Task: estimate the PET-OMAD-S+D3(BJ) (machine-learned potential) result for delafossite CuInO2.
Answer: mean atomic volume 13.4 A^3/atom
Measurements on CuInO2 (R-3m) find a volume of 13.60 Å³/atom (diffraction).

Q: What does DFT (PBEsol) give for hexagonal AuC6 [P6/mmm, no. 191] (P = 9 GPa)?
A: The mean atomic volume is 10.4 A^3/atom.